Formula & Symmetry & System & Method & Remark & Result & measured \\
\hline
AlPO4 & I-4 & -1% biaxial strain in the (001) plane & HSE06@PBE & - & calculated lowest direct band-gap energy E$_{dir}$ 7.719 eV & - \\
Ba2Zr2Ni3O8 & I4/mmm & - & GGA-PBEsol & - & lattice parameter along the a axis 3.819 Å; lattice parameter c 27.90 Å; crystallographic density D$_x$ 6.214 g/cm^3; average nearest-neighbour interatomic distance 2.088 Å & - \\
GaTe & - & sheet, +4% uniaxial strain in its plane, at right angles to a shortest lattice vector & GGA-PBEsol & - & directional harmonic mean hole mass ⟨1/m$_h$*⟩⁻¹ 0.344 mₑ; E$_{strained}$ − E$_{unstrained}$ 6.811 meV/atom; uniaxial stress (tension positive) 1.462 N/m & - \\
Ga6AlN3As4 & R3m & +2% biaxial strain in the (0001) plane, other dimensions held & GGA-PBEsol & - & average nearest-neighbour interatomic distance 2.175 Å; minimum first-shell distance around N 1.929 Å; longest N–neighbour distance in the first coordination sphere 2.222 Å & - \\
Ba1 Ca1 O6 Zr2 & Fm$\bar{3}$m & - & rigid-ion Morse (force field) & without LO-TO splitting & top zone-centre optical mode 977 1/cm & - \\
CPb2O6 & C2 & - & revPBE & - & atomic volume 13.2 A^3/atom & - \\
TaGa3 & I4/mmm & - & PET-MAD-S 1.6 (machine-learned potential) & - & atomic volume 15.4 A^3/atom & volume = 16.05 Å³/atom (diffraction) \\
As1 In2 Sb1 & P3m1 & - & PET-OMat-S (machine-learned potential) & - & atomic volume 33.1 A^3/atom & - \\
PtPdGe2 & Pmn21 & +2% uniaxial strain along [100] & AM05 & - & density of states within about 0.2 eV of the Fermi energy 0.293 states/eV per atom & - \\
Mn2 Se1 Te1 & P$\bar{4}$m2 & - & GGA-PBEsol & not the ground state & atomic volume 27.2 A^3/atom & - \\
Al1 Mo4 W3 & P2 & strained +1.2% in shear between [010] and [100] & PET-MAD-S 1.6 (machine-learned potential) & - & E$_{strained}$ − E$_{unstrained}$ 0.669 meV/atom; tangential stress 1.191 GPa & - \\
Hf1 O9 Pb3 Ti2 & Cmmm & external pressure of 12 GPa & GGA-PBEsol & - & atomic volume 12.0 A^3/atom & - \\
PdNiGe2 & Pmn21 & +3.6% biaxial strain in the (001) plane & r²SCAN & - & density of states within about 0.2 eV of the Fermi energy 0.287 states/eV per atom & - \\
B1 Ga1 N4 Sc2 & Pm & - & SevenNet-0 (machine-learned potential) & - & atomic volume 10.5 A^3/atom & - \\
B2 N3 Sb1 & Cmcm & - & rev-vdW-DF2 & - & calculated energy gap 0.00 eV & - \\
Mn1 Pd2 Zn1 & Pmmm & fixed MnCoPd$_2$ cell & GGA-PBEsol & - & density of states within about 0.2 eV of the Fermi energy 0.329 states/eV per atom; average band velocity magnitude at E$_F$ 6.886 10⁵ m/s; spin polarization ratio near the Fermi energy -14.06 %; largest local spin magnetic moment μ$_{spin}$ 3.826 μB & - \\
Mg1 O2 Zn1 & R$\bar{3}$m & - & GGA-PBE & doubtful: it includes the strain energy of another functional's geometry & energy per atom referenced to the C2/m structure 3.19 meV/atom & - \\
B3 Pt4 & C2/c & - & GGA-PBEsol & - & density of states within about 0.4 eV of the Fermi energy 0.239 states/eV per atom & - \\
Hf3 O8 Zr1 & Pmmm & - & GGA-PBE & - & calculated energy gap 3.45 eV & - \\
B2 N1 P1 & R3m & - & GGA-PBE & - & calculated energy gap 0.47 eV & - \\
O6 Sb1 Sr2 Ta1 & I4/m & - & GGA-PBE & - & ΔE$_f$ -2.49 eV/atom & - \\
ferroelectric LiNbO3 & R3c & - & GGA-PBE & doubtful: it includes the strain energy of another functional's geometry & ΔE$_f$ -2.59 eV/atom & formation enthalpy = -1342 kJ/mol (rhombohedral, powder, 298 K, oxide melt solution calorimetry with thermochemical cycle) \\
Ge1 Si11 & Pmm2 & uniaxially strained by +1% along [010] & GW (G0W0@PBE) & - & calculated energy gap 0.90 eV & - \\
Al2 As3 Ga1 & P3m1 & - & GGA-PBE & - & calculated lowest direct band-gap energy E$_{dir}$ 0.940 eV & - \\